Computed values

We ran PBEsol on AlB2-type titanium diboride (at 5 GPa) and found that its cell volume per atom is 8 A^3/atom. When TiB2 (P6/mmm) at ambient pressure is measured, the volume is 8.55 Å³/atom (diffraction).

We ran PET-OMAD-S (machine-learned potential) on Zr₂CN (P4/mmm, #123) and found that its polycrystalline shear modulus in the Voigt-Reuss-Hill approximation is 152.3 GPa, its E_Hill is 374.5 GPa, its elastic stiffness constant C11 is 427.1 GPa, its elastic stiffness constant C12 is 170.5 GPa, its elastic stiffness constant C13 is 94.71 GPa and its elastic stiffness constant C33 is 502.0 GPa.

When Nb₃Ni (Pm3̄m, #221) is calculated with PBE, the density of states within about 0.2 eV of the Fermi energy is 1.446 states/eV per atom and the average v_F is 3.441 10⁵ m/s.

When BaAg₂As₂ (I4/mmm, #139) is calculated with optB86b-vdW, the density of states within about 0.2 eV of the Fermi energy is 0.389 states/eV per atom.

When LaPb₃ (Pm3̄m, #221) is calculated with PBEsol, the cell volume per atom is 29 A^3/atom. When LaPb3 (Pm-3m) is measured, the volume is 30.16 Å³/atom (diffraction).

When TiTaCo6 (P-6m2) is calculated with r²SCAN, the density of states within about 0.2 eV of the Fermi energy is 0.835 states/eV per atom, the polycrystalline shear modulus in the Voigt-Reuss-Hill approximation is 126.7 GPa, the E_Hill is 325.8 GPa, the elastic stiffness constant C11 is 425.4 GPa, the elastic stiffness constant C12 is 181.6 GPa and the elastic stiffness constant C13 is 146.5 GPa.

When CaRu₂P₂ (I4/mmm, #139) is calculated with r²SCAN, the cell volume per atom is 16 A^3/atom.

When ordered Cs₀.₅Rb₀.₅I (P4/mmm, #123) is calculated with LDA, the cell volume per atom is 49 A^3/atom.

When RuAgRh2 (P3m1) is calculated with PBEsol (remark: without LO-TO splitting), the ω_max(Γ) is 260 cm^-1.

When Al2Ir (P4/mmm) is calculated with r²SCAN, the theoretical bandgap energy is 0.0 eV.

When Ag (Fm-3m) is calculated with PBEsol (remark: doubtful), the density of states within about 0.2 eV of the Fermi energy is 0.263 states/eV per atom.

We ran GFN1-xTB (tight binding) on InB₃P₄ (P4̄m2, #115) and found that its cell volume per atom is 15 A^3/atom.

We ran LDA on Li2AuSn (F-43m) (at 16 GPa) and found that its theoretical bandgap energy is 0.0 eV.

When B2 YZn is calculated with PBEsol, the electron MFP at 300 K is 1.962 nm.

We ran r²SCAN on Nb₂VCN₂ (I4mm, #107) and found that its density of states within about 0.2 eV of the Fermi energy is 0.683 states/eV per atom, its direction-averaged ω_p is 6.793 eV, its bare in-plane plasma frequency ω_p,ab is 7.519 eV, its Drude ħω_p (c-axis component) is 5.034 eV, its orientation-averaged ρλ product is 5.761 10⁻¹⁶ Ω m² and its product of resistivity and electron mean free path in the ab plane is 4.833 10⁻¹⁶ Ω m².

When VZrTiN₃ (I4mm, #107) is calculated with PBEsol, the min. optical phonon freq. at Γ (imag. as negative) is 165.1 cm^-1.